Simulation summary

Within PET-MAD-S 1.6 (machine-learned potential), Ge3P4 (P6_3/m, No. 176) is found to have a V/N of 24 Å³/atom.

TiPt2PdSi4 (Pm, No. 6) was studied in PET-OMat-S (machine-learned potential), where its V/N equals 15 Å³/atom.

Within DFT (PBE), CrVPt2Cd2 (Cm, No. 8) is found to have a V/N of 20 Å³/atom.

Within PET-OMat-S (machine-learned potential), ScMn2 Laves phase is found to have a V/N of 14 Å³/atom.

ordered Sn0.5Ge0.25Si0.25O2 (Cmmm, No. 65) (+3% (001) biaxial strain) was studied in MACE-MPA-0 (machine-learned potential), where its V/N equals 11 Å³/atom.

B1 RbCl (+3% (001) biaxial strain) was studied in DFT (PBEsol), where its V/N equals 37 Å³/atom. In experiments on unstrained RbCl (Fm-3m), the volume is 35.63 Å³/atom (diffraction).

Within DFT (r2SCAN), Cu15Al4 (P4/mmm, No. 123) (-2% (001) biaxial strain) is found to have a V/N of 12 Å³/atom.

Within MACE-MPA-0 (machine-learned potential), Ba2LaNbO6 (C2/m, No. 12) is found to have a V/N of 17 Å³/atom. When it is measured, the volume is 16.10 Å³/atom (diffraction).